First-principles data

- AgInS2 (Pna21), (110) surface, 10.6 Å film: r²SCAN+rVV10 specific surface energy 0.66 J/m^2
- ZrSiC$_{2}$ (P6$_{3}$mc): SevenNet-l3i5 (machine-learned potential) bulk modulus B$_{0}$ 143 GPa
- zinc-blende ZnTe: Stillinger-Weber (force field) cell volume per atom 28.4 Å^3/atom; vs observed: volume = 28.22 Å³/atom (diffraction)
- AlTaO$_{4}$ (I4$_{1}$md), (110) surface plane, 4.6 Å thick film: HSE06@PBE calculated electronic band gap 5.75 eV
- Hf$_{2}$ZrS$_{4}$Te$_{2}$ (C2/m), ultrathin sheet, N = 2 layers: HSE06@PBE CBM depth below vacuum 4.65 eV
- TiMo3S8 (P-6m2), Nb substituting for Mo (site 2 of 2), 16.7% Nb: LDA density of states within about 0.4 eV of the Fermi energy 0.227 states/eV per atom
- MgCu2-type CaAl$_{2}$, zirconium replacing calcium, doped with 12.5% zirconium: r²SCAN unit cell dimension a 7.904 angstrom, avg. dopant–NN distance (16 neighbors) 3.261 angstrom, relative change in volume per atom -2.829 %
- SiC (Cm), Sb substituting for Si (site 3 of 4), 1 in 16: GGA-PBEsol substitutional energy 4.04 eV
- Fe$_{6}$PtPd (P4/mmm), silver replacing platinum, substitution level 1/4: PET-OMat-S (machine-learned potential) substitutional energy 1.67 eV
- PtPdSi2 (Pmn21), (100) surface, 8.8 Å film: GGA-PBEsol E$_{vac}$ − E$_{F}$ 4.93 eV
- SnCuO$_{2}$ (P4mm), ultrathin sheet, N = 2 layers: PBE+D3(BJ) (remark: doubtful) E$_{vac}$ − E$_{F}$ 5.16 eV
- GeSi$_{2}$N$_{4}$ (P2$_{1}$/m), (100) surface plane, 13.5 Å thick film: RPBE+D3 (remark: doubtful: it includes the strain energy of another functional's geometry) specific surface energy 2.25 J/m^2